{"formula": "Ca2MgNSb", "sg": "P4/mmm, no. 123", "xc": "HSE06 hybrid DFT", "heat of formation [eV/atom]": -1.00}
{"formula": "CuMoZn2", "sg": "P4/mmm, no. 123", "xc": "HISS", "lowest zone-center optical phonon frequency (negative if imaginary) [cm⁻¹]": 111.9}
{"formula": "Ge3Si2Sn", "sg": "P3m1, no. 156", "case": "(0001)-plane biaxial strain: -1%", "xc": "PET-OMat-S (machine-learned potential)", "V/N [A^3/atom]": 24.1}
{"formula": "Ag2F6Zr", "sg": "P-31m, no. 162", "xc": "r2SCAN meta-GGA", "V/N [A^3/atom]": 15.7}
{"formula": "Os2SnTi", "sg": "Fm-3m, no. 225", "case": "at the lattice parameters of TiOs2Ge", "xc": "r2SCAN meta-GGA", "remark": "without LO-TO splitting", "ω_max(Γ) [cm⁻¹]": 278}
{"formula": "CoNi4Pd", "sg": "P3m1, no. 156", "case": "uniaxial [11-20] strain of +2.4%", "xc": "DFT (PBEsol)", "remark": "without LO-TO splitting", "ω_max(Γ) [cm⁻¹]": 298}
{"formula": "Ca2IO6Sc", "sg": "R3, no. 146", "xc": "LAK", "directionally averaged hole effective mass (harmonic mean) [m_e]": 0.974}
{"formula": "TiNbAlN", "sg": "P-6m2", "xc": "DFT (PBEsol)", "density of states within about 0.2 eV of the Fermi energy [states/eV per atom]": 0.461, "Hill-averaged shear modulus GH [GPa]": 117.7, "E_VRH [GPa]": 290.2, "C11 [GPa]": 317.6, "C12 [GPa]": 105.2, "C13 [GPa]": 113.7}
{"formula": "chalcopyrite CuInSe2", "sg": "I-42d, no. 122", "experiment": "shear modulus = 21.81 GPa (polycrystal, 295 K, from pulse-echo speeds of sound), Young's modulus = 68.8 GPa (chalcopyrite, ultrasound)", "xc": "r2SCAN meta-GGA", "Hill-averaged shear modulus GH [GPa]": 23.14, "E_VRH [GPa]": 61.69, "C11 [GPa]": 79.24, "C12 [GPa]": 52.08, "C13 [GPa]": 52.70, "C33 [GPa]": 80.88}
{"formula": "FeZn", "sg": "Pm-3m, no. 221", "xc": "SCAN", "density of states within about 0.2 eV of the Fermi energy [states/eV per atom]": 0.526, "average vF [10⁵ m/s]": 5.358, "degree of spin polarisation around EF [%]": -49.38, "largest local spin magnetic moment μ_spin [μ_B]": 2.822}
{"formula": "CsCl-type FeSi", "case": "at 3 GPa", "xc": "DFT (PBEsol)", "V/N [A^3/atom]": 10.1}
{"formula": "AuRbSSe", "sg": "Pmc21, no. 26", "xc": "DFT (PBEsol)", "polycrystalline longitudinal elastic wave velocity vl [km/s]": 2.606, "aggregate shear-wave velocity VS [km/s]": 1.426, "θD from the mean sound velocity [K]": 156.9}
{"formula": "InAlN2", "sg": "P3m1", "case": "+0.75% uniaxial strain along [0001]", "experiment": "Al0.5In0.5N (alloy, wurtzite, P63mc): optical gap = 2.56 eV (film, sputtered on sapphire, degenerate n-type 10^20-10^21 cm-3, Burstein-Moss shifted)", "xc": "mBJ", "calculated band gap [eV]": 1.47}
{"formula": "AsCs4Hg2P", "sg": "P-6m2, no. 187", "xc": "r2SCAN meta-GGA", "density of states within about 0.2 eV of the Fermi energy [states/eV per atom]": 0.658}
{"formula": "RbRhTe2", "sg": "R3m, no. 160", "xc": "DFT (PBEsol)", "C13 [GPa]": 26.55, "C33 [GPa]": 57.24, "C44 [GPa]": 20.51, "Poisson's ratio (Hill)": 0.279, "polycrystalline longitudinal elastic wave velocity vl [km/s]": 3.452, "aggregate shear-wave velocity VS [km/s]": 1.911}
{"formula": "Al3As3InP", "sg": "Pmm2, no. 25", "case": "uniaxial [010] strain of -2%", "xc": "optB88-vdW", "V/N [A^3/atom]": 23.9}